First-principles data

Hg1 Te6 Zn5 (space group R3, no. 146), neutral Zn-on-Te antisite (Zn_Te) (site 2 of 4), 24-atom cell | r2SCAN+D3(BJ) (remark: doubtful: the moment doesn't fit the electron count, so bands are partly filled on this k-mesh) | calculated widest gap near the Fermi level: 0.473 eV | calculated gap between filled and empty levels: 0.000 eV
Bi2 K1 O6 Sb1 (space group R3, no. 146), neutral vacant K site (Va_K), 40-atom cell | HSE06 | calculated widest gap near the Fermi level: 2.483 eV | calculated gap between filled and empty levels: 0.900 eV | net spin moment of the cell: 1 μB | largest spin moment on one atom: 0.146 μB
Ge1 O5 Sn1 Sr1 (space group C2/c, no. 15), Sb at the Sn position (Sb_Sn), 1 in 4 | HSE06 | calculated widest gap near the Fermi level: 3.517 eV | calculated gap between filled and empty levels: 0.000 eV
HfZrSn2S8 (space group I-4m2), neutral Sn vacancy (site 1 of 2), 24-atom cell | GW (G0W0@r2SCAN) | calculated widest gap near the Fermi level: 1.091 eV | calculated gap between filled and empty levels: 1.091 eV
Sb4SSe3Te2 (space group Cm), neutral Se vacancy (site 2 of 3), 30-atom cell | HSE06+D3 (remark: doubtful: the cells may differ in a second way, such as a distortion that only some of them made, so their differences needn't come from the stated change) | calculated widest gap near the Fermi level: 0.546 eV | calculated gap between filled and empty levels: 0.546 eV
B2 Lu1 O6 Sc1 (space group R-3, no. 148), neutral vacant Lu site (Va_Lu), 40-atom cell | r2SCAN0 | calculated widest gap near the Fermi level: 5.343 eV | calculated gap between filled and empty levels: 0.000 eV | net spin moment of the cell: 3 μB | largest spin moment on one atom: 0.375 μB
Ge2 Mn1 O1 S6 Sr2 (space group P-421m, no. 113) | GW (G0W0@r2SCAN) (remark: not the ground state) | calculated widest gap near the Fermi level: 3.667 eV | calculated gap between filled and empty levels: 3.667 eV [observed: band gap 3.51 eV (optical)]
Al3 As3 In1 P1 (space group R3m, no. 160), Cd at the In position (Cd_In), 1 in 4 | r2SCAN+D3(BJ)-ATM | calculated widest gap near the Fermi level: 1.585 eV | calculated gap between filled and empty levels: 0.000 eV
C1 Cl1 La2 N3 (space group Cmmm, no. 65), neutral C self-interstitial (C_i), 28-atom cell | GW (G0W0@PBEsol) | calculated widest gap near the Fermi level: 2.249 eV | calculated gap between filled and empty levels: 2.249 eV
kagome-staircase nickel orthovanadate, Pd at the Ni position (Pd_Ni) (site 1 of 2), 1 in 6 | HSE06 (remark: doubtful: the run may have ended in a false, metastable or unconverged electronic or spin state) | calculated widest gap near the Fermi level: 1.482 eV | calculated gap between filled and empty levels: 1.482 eV | net spin moment of the cell: 10 μB [observed: undoped Ni3V2O8 (Kagome staircase, commensurate antiferromagnetic state, Cmce): band gap 2.35 eV (single crystal, 1.6 K, optical absorption)]
Bi1 Mg1 O3 (space group R3, no. 146) | HISS | calculated widest gap near the Fermi level: 2.453 eV | calculated gap between filled and empty levels: 2.453 eV
trirutile Ta2VO6, Cu at the vanadium position (Cu_V), 1 in 4 | SCAN0 (remark: not the ground state) | calculated widest gap near the Fermi level: 0.986 eV | calculated gap between filled and empty levels: 0.000 eV | net spin moment of the cell: 8 μB | largest spin moment on one atom: 2.436 μB
monoclinic lanthanum niobate, S at the O position (S_O) (site 2 of 2), 1 in 16 | PBEsol | calculated widest gap near the Fermi level: 2.725 eV | calculated gap between filled and empty levels: 2.725 eV [observed: undoped LaNbO4 (monoclinic fergusonite, C2/c): band gap 4.35 eV (powder, UV-vis diffuse reflectance)]
Al3 As2 P1 (space group P63mc, no. 186), Si at the As position (Si_As) (site 1 of 2), 1 in 16 | r2SCAN0 | calculated widest gap near the Fermi level: 2.019 eV | calculated gap between filled and empty levels: 0.000 eV
Au1 C2 Na1 (space group P4/mmm, no. 123), Ag at the Au position (Ag_Au), 1 in 16 | HISS+SOC | calculated widest gap near the Fermi level: 2.016 eV | calculated gap between filled and empty levels: 2.016 eV
Ba3 Nb2 O9 Sr1 (space group P-3m1, no. 164) | HSE06 | calculated widest gap near the Fermi level: 4.554 eV | calculated gap between filled and empty levels: 4.554 eV
ordered CdS0.75Se0.25 (space group R3m, no. 160) | HSE12s | calculated widest gap near the Fermi level: 1.715 eV | calculated gap between filled and empty levels: 1.715 eV
Ca1 O8 V2 Zr1 (space group I-4m2, no. 119), Hf at the vanadium position (Hf_V) (site 1 of 2), 1 in 6 | HISS | calculated widest gap near the Fermi level: 4.493 eV | calculated gap between filled and empty levels: 0.000 eV | net spin moment of the cell: 1 μB | largest spin moment on one atom: 0.176 μB
Mn2 Na3 O6 Sb1 (space group C2/m, no. 12) | SCAN+rVV10 | calculated widest gap near the Fermi level: 1.159 eV | calculated gap between filled and empty levels: 1.159 eV
chalcopyrite copper gallium sulfide, P at the Ga position (P_Ga), 1 in 8 | r2SCAN+rVV10 | calculated widest gap near the Fermi level: 1.205 eV | calculated gap between filled and empty levels: 1.205 eV [observed: undoped CuGaS2 (I-42d): band gap 2.53 eV]
Ca1 Cl1 O2 Y1 (space group C2/m, no. 12), I at the Cl position (I_Cl), 1 in 6 | TM | calculated widest gap near the Fermi level: 4.020 eV | calculated gap between filled and empty levels: 4.020 eV
Cd2 Mg1 O4 Zn1 (space group C2/m, no. 12), neutral Cd-on-Zn antisite (Cd_Zn), 32-atom cell | DD-r2SCANH+SOC | calculated widest gap near the Fermi level: 2.815 eV | calculated gap between filled and empty levels: 2.815 eV
Ba2 Cu1 F6 (space group Cmce, no. 64), neutral vacant F site (Va_F) (3-fold site), 36-atom cell | r2SCAN | calculated widest gap near the Fermi level: 1.952 eV | calculated gap between filled and empty levels: 0.000 eV
As1 I1 Ra2 (space group R-3m, no. 166), neutral I self-interstitial (I_i), 28-atom cell | B3LYP (remark: doubtful) | calculated widest gap near the Fermi level: 1.281 eV